compound	space group	case	method	remark	result	experiment
Pt$_2$PdSe$_6$	P$\bar{3}$1c, No. 163	-	TPSS	-	calculated bandgap energy 0.00 eV	-
C$_{26}$H$_8$Br$_2$F$_{14}$N$_2$O$_4$	P$\bar{1}$, No. 2	under 0.5 GPa	r²SCAN+rVV10	-	volume 10.6 A^3/atom	C26H8Br2F14N2O4 (P-1) at ambient pressure: volume 11.57 Å³/atom (100 K, diffraction)
Pd$_3$Au$_2$Al	Cmmm, No. 65	-2% equibiaxial strain in (001)	DFT (PBEsol)	-	density of states N(E) averaged over approximately E$_F$ ± 0.4 eV 0.322 states/eV per atom; strain energy 3.792 meV per atom; average in-plane stress (tensile positive) -1.987 GPa	-
C5H4F2OS2	C2/c	-	HSE06+D3(BJ)	-	volume 13.2 A^3/atom	-
MgCd3SeTe3	P3m1	-3.6% biaxial strain in the (0001) plane	SCAN	-	median optical transition energy E$_{med}$ 4.962 eV; strain energy 20.56 meV per atom; average in-plane stress (tensile positive) -2.749 GPa	-
Au$_9$InSn$_2$	P$\bar{6}$m2, No. 187	+3% (0001) biaxial strain, out-of-plane dimension fixed	r2SCAN meta-GGA	doubtful	strain energy 18.06 meV per atom	-
TaCo2Ga	P4/mmm	-	v2-sregTM	-	density of states N(E) averaged over approximately E$_F$ ± 0.2 eV 0.428 states/eV per atom; Fermi-surface average of v$_F$ 3.190 10⁵ m/s; spin polarisation in the vicinity of the Fermi level 93.03 %; largest local magnetic moment (spin contribution) 1.052 Bohr magnetons	-
TaNbIr$_{10}$	C2/m, No. 12	-	HSE06 hybrid DFT	-	Debye temperature derived from elastic moduli 447.5 K	-
Ba3BiAs4	Immm	+2.25% uniaxial strain along [001]	HISS	-	volume 33.8 A^3/atom	-
SrMnZnP	P4/nmm, No. 129	-	r2SCAN meta-GGA	-	cell length a 3.731 angstrom; c 11.76 angstrom; calculated density 4.847 g/cm^3; nearest-neighbor distance averaged over all atoms 2.586 angstrom	-
PtSn$_2$Ta$_2$S$_{10}$	P$\bar{3}$m1, No. 164	-	HSE06+D3(BJ)	-	calculated bandgap energy 0.00 eV	-
HfCr3Al2C2	P3m1	-	RPA@r²SCAN	-	heat of formation -0.26 eV per atom	-
Sc$_2$NiInO$_6$	R3, No. 146	-	r²SCAN+rVV10	-	net magnetic moment μ 0.10 μB per atom	-
Zr$_4$Cd	C2/m, No. 12	-	PET-OMat-S (machine-learned potential)	-	volume 22.9 A^3/atom	-
Zr$_8$MnNi	C2/m, No. 12	+1.5% uniaxial strain parallel to [010]	r2SCAN meta-GGA	-	maximum first-shell bond length around manganese 2.837 angstrom; average transverse strain -0.488 %	-
VPt$_2$SSe$_5$	P3m1, No. 156	-	r²SCAN+rVV10	-	lowest ω$_{opt}$(Γ) (< 0 if imaginary) 18.05 1/cm	-
Sr2CrTaO6	P4/mbm	spins ferromagnetic	HSE06 hybrid DFT	-	largest local magnetic moment (spin contribution) 2.783 Bohr magnetons	-
TiNbN$_2$	P4/mmm, No. 123	+1.6% (001) biaxial strain, out-of-plane dimension fixed	LAK	-	calculated bandgap energy 0.00 eV	-
K$_2$NaTa$_3$O$_9$	P$\bar{3}$m1, No. 164	-1.6% equibiaxial strain in (0001)	DFT (PBEsol)	-	volume 12.3 A^3/atom	-
Kr	Im$\bar{3}$m, No. 229	-	rVV10	-	volume 42.7 A^3/atom	-
Ba$_2$Fe$_{13}$O$_{22}$	Cmce, No. 64	-	DFT (PBEsol)	-	density of states N(E) averaged over approximately E$_F$ ± 0.4 eV 0.696 states/eV per atom; spin polarisation in the vicinity of the Fermi level -78.71 %; largest local magnetic moment (spin contribution) 3.426 Bohr magnetons	-
Co$_5$In$_2$Ni	R3m, No. 160	+1% equibiaxial strain in (10$\bar{1}$0)	HISS	doubtful: the cells may be in different spin or electronic states, so their differences needn't come from the stated change	density of states N(E) averaged over approximately E$_F$ ± 0.2 eV 0.147 states/eV per atom; spin polarisation in the vicinity of the Fermi level 21.65 %; largest local magnetic moment (spin contribution) 2.364 Bohr magnetons	-
Sr$_3$Ca$_3$Ge$_{10}$	C2, No. 5	-	r2SCAN meta-GGA	-	mean first-shell distance ⟨R⟩ for the Ge site 3.117 angstrom	-
NbVF6	I4/mmm	+1% biaxial strain in the (110) plane	HSE06 hybrid DFT	-	net magnetic moment μ 0.00 μB per atom	-
C$_{34}$H$_{24}$Te$_2$	C2/c, No. 15	-	r²SCAN+D4	-	hole effective mass (harmonic mean over directions) 1.157 m0	-
InAl$_4$PSb$_4$	I$\bar{4}$, No. 82	under 1 GPa	r2SCAN meta-GGA	-	elastic tensor component C$_{13}$ 47.69 GPa; elastic tensor component C$_{33}$ 94.41 GPa; elastic tensor component C$_{44}$ 43.00 GPa; Poisson's ratio from the Hill-averaged bulk and shear moduli 0.274; longitudinal wave speed c$_L$ in a polycrystal 4.944 km s⁻¹; polycrystalline transverse sound velocity 2.757 km s⁻¹	-
Cr$_3$Ga	Pm$\bar{3}$n, No. 223	-	MS-PBEl	-	heat of formation 0.08 eV per atom	formation enthalpy -47.1 kJ/mol (give or take 0.019, by high-temperature direct synthesis calorimetry)
Ru$_4$Zn$_3$Sn	I4/mmm, No. 139	-	DFT-LDA	without LO-TO splitting	maximum zone-center phonon frequency (no LO-TO splitting) 250 1/cm	-
cubic SrTiO$_3$	Pm$\bar{3}$m, No. 221	+2.4% (111) biaxial strain, out-of-plane dimension fixed	optB88-vdW	-	calculated smallest direct gap 1.980 eV	unstrained SrTiO3 (cubic perovskite, Pm-3m): smallest direct gap 3.75 eV
CrPt3	P63/mmc	spins up-up-down-down	DFT (PBEsol)	-	nearest-neighbor distance averaged over all atoms 2.707 angstrom	-
TaNbRu$_2$Co$_4$	Pmm2, No. 25	-	MACE-MPA-0 (machine-learned potential)	-	volume 13.1 A^3/atom	-
VZrS$_2$Se$_2$	P$\bar{3}$m1, No. 164	under 2 GPa	LDA (VWN)	-	largest local magnetic moment (spin contribution) 0.797 Bohr magnetons	-